DFT-PBEsol predicts that Sr2HfPbO6 in Pmm2 has a computed min. direct gap of 1.392 eV.

DFT-PBEsol predicts that CaAgCoAs2 (calcium silver cobalt arsenide) in I-4m2 ((110)-plane biaxial strain: -2.25%) (remark: not the ground state) has a N(E) within ~0.2 eV of EF of 0.665 states/eV per atom, a spin polarization near EF of -43.46 %, a largest atomic spin magnetic moment of 0.729 μ_B, an energy relative to the unstrained structure of 4.331 meV atom⁻¹ and a direction-averaged in-plane stress σip (positive for tension) of -1.798 GPa.

optB88-vdW predicts that Al3B5As8 in Pmm2 (remark: doubtful: it includes the strain energy of another functional's geometry) has an E_f of 0.38 eV/atom.

DFT-PBE gives K3NaAu8 in P3m1 an E_f of -0.32 eV/atom.

DFT-PBE predicts that hexagonal vanadium diboride ((0001) plane strained biaxially by -3%, remaining dimensions unchanged) (remark: without LO-TO splitting) has an ω_max(Γ) of 1036 cm⁻¹.

DFT-PBEsol gives GaAlN2 in R-3m a unit-cell edge length a of 2.925 Å, a unit-cell parameter c of 14.33 Å, a mass density of 5.849 g/cm³, a ⟨dNN⟩ of 2.055 Å, a shortest bond length from N to its first coordination sphere of 2.040 Å and a d_max from N to its first coordination shell of 2.098 Å.

DFT-PBE gives Sn3SiO8 in Pmmm an average volume per atom of 11.5 Å³/atom.

rev-vdW-DF2 gives δ-GaSe in P63mc (-0.5% uniaxial strain along [11-20]) an average volume per atom of 24.9 Å³/atom. In experiments on unstrained GaSe (P63mc), the volume is 24.41 Å³/atom (diffraction).

DFT-PBEsol predicts that LiBSe2 in P3m1 (remark: doubtful: the gap is so narrow that the bands may be crossed or inverted) has a computed Eg of 0.09 eV.

GFN1-xTB (tight binding) gives B3NPAs in Cm a computed Eg of 0.40 eV.

PET-OMat-S (machine-learned potential) predicts that Pd4Se3S5 in R3 has a C44 of 12.22 GPa, a ν_VRH of 0.433, a polycrystalline longitudinal sound velocity of 4.083 km s⁻¹, an isotropic aggregate VS of 1.399 km s⁻¹ and a θD from elastic constants of 178.4 K.

DFT (LDA) gives AgCuNiSn in F-43m an E_f of 0.04 eV/atom.